Computed values

formula; space group; case; measured; functional; remark; result
CsHg₂GaTe₄; #23; on the lattice of CsHg2InTe4; -; DD-r²SCANH; -; calculated band-gap energy 2.3 eV
Si2CGe; Pmc21; -1.5% biaxial strain in the (100) plane, other dimensions held; -; DFT-r2SCAN; -; "DOS near EF (about ±0.2 eV) 0.053 states/eV per atom; energy relative to the unstrained structure 7.679 meV atom⁻¹; ⟨σ∥⟩ (tension positive) -5.590 GPa"
Hf₂CrMn; #225; -; -; DFT-PBEsol; -; "DOS near EF (about ±0.2 eV) 1.139 states/eV per atom; Fermi-surface average of vF 3.399 10⁵ m/s; DOS spin polarization near EF -68.64 %; Voigt–Reuss–Hill shear modulus 63.43 GPa; E_Hill 167.2 GPa; elastic stiffness c11 259.1 GPa"
Ca3SiO; Pnma; at 3 GPa; Ca3SiO (Pnma) at ambient pressure: band gap 0.87 eV (powder, diffuse reflectance); DFT-HSE06; -; calculated min. direct gap 0.544 eV
gamma′-tetracobalt nitride; -; at 8 GPa; Co4N (Pm-3m): ordered moment 1.75 μB (film, for Co, 17 K, polarised neutron reflectivity at 0.5 T); DFT-r2SCAN; -; "DOS near EF (about ±0.2 eV) 0.991 states/eV per atom; DOS spin polarization near EF -79.81 %; largest local magnetic moment (spin contribution) 2.073 μ_B"
grattarolaite (Fe3PO7); R3m; -; ordered moment 4.3 μB (rhombohedral, non-centrosymmetric, powder, for Fe); DFT-r2SCAN; not the ground state; largest local magnetic moment (spin contribution) 4.167 μ_B
FeCo2PtNi4; Pmmm; -; -; DFT-PBEsol; -; ΔHf 0.0 eV/atom
MgV₂O₄; #160; -; -; DFT-PBEsol; not the ground state; net magnetization 0.4 Bohr magnetons per atom